We ran DFT-PBEsol on tetragonal intermetallic Sc₂ZrTiCo₄ [P4/mmm, tetragonal] (+3.6% biaxial strain in the (100) plane) and found that its volume is 14.9 A^3/atom. We ran DFT-PBEsol on PbVF6 [R-3m] and found that its volume is 12.9 A^3/atom. We ran PET-OMat-S (machine-learned potential) on orthorhombic Ni₃Co₃GeSi₅ [Pmm2, orthorhombic] (-0.5% biaxial strain in the (001) plane) and found that its volume is 11.6 A^3/atom. We ran r2SCAN+rVV10 on Mn2Ga2Se5 [P-3m1] (remark: not the ground state) and found that its volume is 23.0 A^3/atom. When inverse perovskite SnSr₃O is calculated with DFT (LDA), the volume is 25.3 A^3/atom. We ran HSE06+D3 on CS2 [Cmce] and found that its volume is 29.5 A^3/atom. We ran BEEF-vdW on orthorhombic IrSeBr [Pmmn, orthorhombic] and found that its volume is 26.1 A^3/atom. We ran DFT-r2SCAN on rhombohedral intermetallic Zr₂AgGa₃ [R3̄m, rhombohedral] and found that its volume is 17.5 A^3/atom. When rhombohedral GeSi₆C₃ [R3m, rhombohedral] (at 4.5 GPa) is calculated with rev-vdW-DF2, the volume is 13.3 A^3/atom. When monoclinic silver bismuth gallium selenide Ag₂BiGaSe₄ [C2/m, monoclinic] is calculated with DFT-r2SCAN, the volume is 22.5 A^3/atom. When hexagonal calcium silver arsenide CaAgAs [P6̄2m, hexagonal] is calculated with WC, the volume is 20.9 A^3/atom. In the lab, CaAgAs (P-62m) shows a volume of 21.32 Å³/atom (diffraction). We ran DFT-r2SCAN on hexagonal intermetallic Au₅Pt [P6̄2m, hexagonal] and found that its volume is 17.1 A^3/atom. We ran r2SCAN+rVV10 on rhombohedral Bi₄SSeTe₄ [R3m, rhombohedral] (+1% uniaxial strain along [11-20]) and found that its volume is 32.5 A^3/atom. We ran GAM on tetragonal ordered LaP₀.₂Sb₀.₈ [I4/mmm, tetragonal] and found that its volume is 35.1 A^3/atom. When V5MnSi2 [P-4m2] (+1.5% uniaxial strain along [001]) is calculated with DFT-r2SCAN, the volume is 12.4 A^3/atom. We ran DFT-r2SCAN on Hf3GeO [Cmcm] (+1.2% uniaxial strain along [100]) and found that its volume is 16.1 A^3/atom. When beta-tellurium(IV) oxide [Pbca, orthorhombic] (-3% biaxial strain in the (001) plane) is calculated with HSE06+D3, the volume is 15.2 A^3/atom. Experiment gives unstrained TeO2 (Pbca) a volume of 15.36 Å³/atom (diffraction). When trigonal rubidium erbium vanadium oxide Rb₃ErV₂O₈ [P3̄m1, trigonal] (+1.2% biaxial strain in the (11-20) plane) is calculated with CHGNet 0.3.0 (machine-learned potential) (remark: not the ground state), the volume is 18.6 A^3/atom. We ran MACE-MPA-0 (machine-learned potential) on orthorhombic ordered Ga₀.₆₂₅Al₀.₃₇₅P [Amm2, orthorhombic] (-3% uniaxial strain along [001]) and found that its volume is 20.7 A^3/atom. When Mn3Ni5 [Cmmm] (+1% uniaxial strain along [010]) is calculated with MEAM (force field) (remark: doubtful: it relaxed to a cell whose proportions differ from the given one's by over 8%), the volume is 11.5 A^3/atom. When Y2PtZn [P4/mmm] is calculated with DFT-PBEsol, the volume is 21.2 A^3/atom. When cubic tantalum tungsten carbide Ta₃WC₄ [Pm3̄m, cubic] is calculated with MS2, the volume is 10.8 A^3/atom. When C2H5N11O2 [P-1] (at 4.5 GPa) is calculated with r2SCAN+D3(BJ)-ATM, the volume is 8.7 A^3/atom. In the lab, C2H5N11O2 (P-1) at ambient pressure shows a volume of 10.44 Å³/atom (153 K, diffraction). We ran GAM on tetragonal AuCsBr₂I [I4/mmm, tetragonal] and found that its volume is 42.2 A^3/atom.